First-principles data

titanite-type CaSi2O5 (C2/c) by rVV10 -> formation enthalpy -3.0 eV atom⁻¹ [observed: CaSi2O5 (P-1): formation enthalpy = -2483 kJ/mol (by high-temperature oxide melt calorimetry)]
pyrite-type MnS2 by BEEF-vdW, with its ensemble's spread -> formation enthalpy -0.5 eV atom⁻¹ [observed: formation enthalpy = -53.5 kcal/mol (298 K)]
triclinic NbI5 (P-1) by revPBE (remark: it relaxed far from the starting structure) -> formation enthalpy -0.5 eV atom⁻¹ [observed: NbI5 (phase not stated): formation enthalpy = -268.6 kJ/mol (298 K)]
m-LaVO4 by SCAN -> formation enthalpy -3.3 eV atom⁻¹